{"formula": "BaSrGaTaO6", "sg": "F-43m, cubic", "xc": "r²SCAN", "E_form [eV per atom]": -3.02}
{"formula": "Bi3SbTe6", "sg": "R3m, rhombohedral", "xc": "HSE06+D3", "E_form [eV per atom]": -0.22}
{"formula": "Ti2TaC3", "sg": "C2/c, monoclinic", "xc": "r²SCAN", "E_form [eV per atom]": -0.95}
{"formula": "L12 ScAl3", "xc": "PBEsol", "E_form [eV per atom]": -0.47, "lab value": "formation enthalpy = -174 kJ/mol (L12 ordered cubic, 300 K)"}
{"formula": "Li2Si2O5", "sg": "Ccc2", "case": "no spin", "xc": "r²SCAN", "E_form [eV per atom]": -2.83, "lab value": "Li2Si2O5 (Ccc2): formation enthalpy = -602.5 kcal/mol (298 K, crystalline, from the elements)"}
{"formula": "TlCo3S3", "sg": "R-3", "case": "no spin", "xc": "r²SCAN", "E_form [eV per atom]": -0.30}
{"formula": "In16As15P", "sg": "I-43m", "xc": "r2SCAN+rVV10", "E_form [eV per atom]": -0.36}
{"formula": "La2Pd2O5", "sg": "P4_2/m, tetragonal", "xc": "HSE06", "E_form [eV per atom]": -2.28}
{"formula": "Zr5Te8", "sg": "R-3m, rhombohedral", "xc": "r2SCAN+rVV10", "E_form [eV per atom]": -1.04}
{"formula": "Mg2HfTa3N6", "sg": "P6_3/mcm, hexagonal", "xc": "r²SCAN", "E_form [eV per atom]": -1.52}
{"formula": "SrAg8In4", "sg": "I4/mmm, tetragonal", "xc": "r²SCAN", "E_form [eV per atom]": -0.11}
{"formula": "Al(CH4ON2)(CH4PO3N2)(CH5PO3N2)2(OH)2", "sg": "P1, triclinic", "xc": "HSE06+D3", "E_form [eV per atom]": -0.97}
{"formula": "Rb2Zn2O3", "sg": "C2/m, monoclinic", "xc": "r²SCAN", "E_form [eV per atom]": -1.50}
{"formula": "LiZrSb", "sg": "P4/nmm, tetragonal", "xc": "r2SCAN+rVV10", "E_form [eV per atom]": -0.75}
{"formula": "Mg2HgCdS4", "sg": "P-4m2", "xc": "r2SCAN+rVV10", "E_form [eV per atom]": -1.06}
{"formula": "Ba2ScPt7As3", "sg": "I-4m2, tetragonal", "xc": "r²SCAN", "E_form [eV per atom]": -0.95}